monoclinic HfO2, +3% (001) biaxial strain by DFT (PBEsol) -> unit cell dimension a 5.252 angstrom, cell parameter along the b axis 5.330 angstrom, unit cell dimension c 5.154 angstrom, theoretical density 9.863 g/cm³, mean nearest-neighbour distance 2.112 angstrom, smallest first-neighbour distance of hafnium 2.082 angstrom [observed: HfO2 (P21/c): a = 5.116, b = 5.172, c = 5.295 Å (on the paper's own axes); unstrained HfO2 (monoclinic, baddeleyite type, P21/c): density = 10.108 g/cm³ (298 K, X-ray density)]
tetragonal B2 Cr1 Fe4 Si1 in I4/mcm, at 5 gigapascals by DFT (PBEsol) -> unit cell dimension a 5.491 angstrom, unit cell dimension c 9.918 angstrom, theoretical density 7.221 g/cm³, mean nearest-neighbour distance 2.083 angstrom, smallest first-neighbour distance of iron 2.091 angstrom, maximum first-shell bond length around iron 2.130 angstrom
hexagonal Hf2 Mn5 Ni3 Ti2 in P63/mmc by DFT (PBE) -> unit cell dimension a 4.844 angstrom, unit cell dimension c 15.75 angstrom
monoclinic Nb1 O8 Ta2 W1 in C2/m, +1.2% (001) biaxial strain by DFT (PBE) -> unit cell dimension a 10.08 angstrom, cell parameter along the b axis 5.766 angstrom, unit cell dimension c 4.907 angstrom, theoretical density 8.930 g/cm³, mean nearest-neighbour distance 2.022 angstrom, smallest first-neighbour distance of niobium 2.040 angstrom
InGaSeTe in P-6m2 by PBE+D3(BJ) -> unit cell dimension a 4.056 angstrom, unit cell dimension c 16.70 angstrom, theoretical density 5.459 g/cm³, mean nearest-neighbour distance 2.612 angstrom
trigonal La1 O3 Ti1 in P-3m1, at 5 gigapascals by DFT (PBE) -> unit cell dimension a 3.670 angstrom, unit cell dimension c 11.05 angstrom, theoretical density 6.051 g/cm³, mean nearest-neighbour distance 2.164 angstrom, smallest first-neighbour distance of titanium 1.938 angstrom, maximum first-shell bond length around titanium 2.150 angstrom
monoclinic Nb1 O4 Ru1 in P21/c by DFT (PBEsol) -> unit cell dimension a 4.931 angstrom, cell parameter along the b axis 4.918 angstrom, unit cell dimension c 4.948 angstrom, theoretical density 7.140 g/cm³, mean nearest-neighbour distance 2.010 angstrom, lattice angle β of the conventional cell 90.03 degrees
orthorhombic ordered Hf0.75Zr0.25O2 in Pmm2 by DFT (PBE) -> unit cell dimension a 3.598 angstrom, cell parameter along the b axis 7.193 angstrom, unit cell dimension c 5.241 angstrom, theoretical density 9.239 g/cm³, mean nearest-neighbour distance 2.066 angstrom